DFT results

filled skutterudite ThPt4Ge12 by DFT-PBE → volume 19 Å³/atom
Co2F7 in Cm by DFT-r2SCAN → volume 13 Å³/atom
Li7Nd2Te6 in R3m by DFT-r2SCAN → volume 27 Å³/atom
ThHfPt2 in Pmn2_1, spin-restricted by DFT-r2SCAN → volume 21 Å³/atom
MgTeO3 in P63mc by r2SCAN+rVV10 → volume 14 Å³/atom
lead selenide in R3 by r2SCAN+rVV10 → volume 36 Å³/atom [experimental value: PbSe (Fm-3m): volume 28.67 Å³/atom (298 K, diffraction)]
Rb2Li3AlSe4 in C222 by HSEsol → volume 24 Å³/atom
Na3Ni2SbO6 in C2/m by DFT-PBE → volume 11 Å³/atom
Li2Ni3O3F2 in I4/mmm by r2SCAN+U → volume 9 Å³/atom
BaMoO3 in Fm-3m by r2SCAN+U → volume 14 Å³/atom
BaMnSbP in P4/nmm by DFT-r2SCAN → volume 27 Å³/atom
TiSi2O6 in Fdd2 by DFT-r2SCAN → volume 17 Å³/atom